{"formula": "ordered Sc0.5Ga0.5N", "sg": "#12", "xc": "PBE", "average of the 6 shortest interatomic distances from the Ga site [angstrom]": 2.179}
{"formula": "cubic O3Sc2", "xc": "PBE", "remark": "doubtful", "directionally averaged hole effective mass (harmonic mean) [mₑ]": 1.656}
{"formula": "ordered Ga0.5Al0.5P0.75As0.25", "sg": "#8", "case": "+1.5% uniaxial strain along [001], other dimensions held", "xc": "PBE", "average nearest-neighbour interatomic distance [angstrom]": 2.406, "minimum distance from Ga to its nearest neighbors [angstrom]": 2.408, "longest Ga–neighbour distance in the first coordination sphere [angstrom]": 2.475}
{"formula": "MnP-type IrSi", "sg": "#62", "xc": "LDA (VWN)", "mean density of states in a window of roughly ±0.2 eV centred on E_F [states/eV per atom]": 0.414}
{"formula": "AsBrCrCu", "sg": "#160", "xc": "PBE", "a-axis length [angstrom]": 3.709, "unit-cell parameter c [angstrom]": 20.80, "density [g cm⁻³]": 5.436, "average nearest-neighbour interatomic distance [angstrom]": 2.414}
{"formula": "fluorite CdF2", "sg": "Fm-3m", "lab value": "volume = 13.03 Å³/atom (diffraction)", "xc": "PBE+D3", "V/N [Å³/atom]": 13.6}
{"formula": "LiNiO2", "sg": "#12", "xc": "WC", "mean magnitude of the group velocity on the Fermi surface [10⁵ m/s]": 1.403, "largest on-site spin moment [μ_B]": 0.726}
{"formula": "tetragonal PbTiO3", "sg": "P4mm", "xc": "PBE", "remark": "doubtful: it relaxed to a cell whose proportions differ from the given one's by over 8%", "theoretical E_gap [eV]": 1.87}
{"formula": "α-Cd3O6Te", "case": "-1% biaxial strain in the (001) plane", "xc": "PBEsol", "theoretical minimum vertical band gap [eV]": 0.663}
{"formula": "ideal β-cristobalite GeO2", "lab value": "GeO2 (tetragonal, P42/mnm): bulk modulus = 259 GPa", "xc": "MACE-MPA-0+D3(BJ) (machine-learned potential)", "B_0 [GPa]": 103}
{"formula": "O3SiZn", "sg": "#44", "case": "started as Cm", "xc": "PBEsol", "theoretical minimum vertical band gap [eV]": 2.491}
{"formula": "GeIrNi3Si3", "sg": "#6", "xc": "SevenNet-l3i5 (machine-learned potential)", "remark": "without LO-TO splitting", "maximum zone-center phonon frequency (no LO-TO splitting) [cm⁻¹]": 375}
{"formula": "TiW5", "sg": "#65", "xc": "PBE", "V/N [Å³/atom]": 16.1}
{"formula": "CHfNV", "sg": "#123", "case": "+2% biaxial strain in the (001) plane", "xc": "PBE", "V/N [Å³/atom]": 11.1}
{"formula": "AsClV", "sg": "#38", "case": "-0.8% uniaxial strain along [001]", "xc": "PBE+D3(BJ)", "theoretical E_gap [eV]": 0.00}
{"formula": "VSnS4", "sg": "P2/m", "case": "+1.6% uniaxial strain along [001]", "xc": "r2SCAN", "theoretical E_gap [eV]": 0.00}
{"formula": "BeGaPt2", "sg": "#225", "xc": "PBE", "theoretical E_gap [eV]": 0.00}
{"formula": "K2OSe", "sg": "#186", "case": "+0.8% uniaxial strain along [0001]", "xc": "PBE+D3", "theoretical E_gap [eV]": 0.96}
{"formula": "CrO8Ta3", "sg": "#71", "xc": "r2SCAN", "remark": "doubtful: it includes the strain energy of another functional's geometry", "E_form [eV/atom]": -2.85}
{"formula": "AuB3P3", "sg": "#6", "xc": "PBE", "a-axis length [angstrom]": 5.653, "lattice parameter b [angstrom]": 4.156, "unit-cell parameter c [angstrom]": 5.688, "density [g cm⁻³]": 4.612, "average nearest-neighbour interatomic distance [angstrom]": 1.854, "lattice angle β of the conventional cell [deg]": 119.7}
{"formula": "O2Si", "sg": "#227", "case": "-2.4% uniaxial strain along [111]", "xc": "LDA", "elastic strain energy [meV per atom]": 6.220, "uniaxial stress (tension positive) [GPa]": -4.765}
{"formula": "ordered Ta0.8Nb0.2C", "sg": "#139", "case": "at 2 GPa", "xc": "PBE", "mean density of states in a window of roughly ±0.2 eV centred on E_F [states/eV per atom]": 0.322}
{"formula": "C2Mo3P", "sg": "#155", "case": "+2% biaxial strain in the (0001) plane", "xc": "PET-OMat-S (machine-learned potential)", "elastic strain energy [meV per atom]": 12.95, "average in-plane stress (tensile positive) [GPa]": 8.437}
{"formula": "CoFe", "sg": "Pm-3m", "case": "+3% uniaxial strain along [111]", "xc": "EAM (force field)", "elastic strain energy [meV per atom]": 8.794, "uniaxial stress (tension positive) [GPa]": 7.812}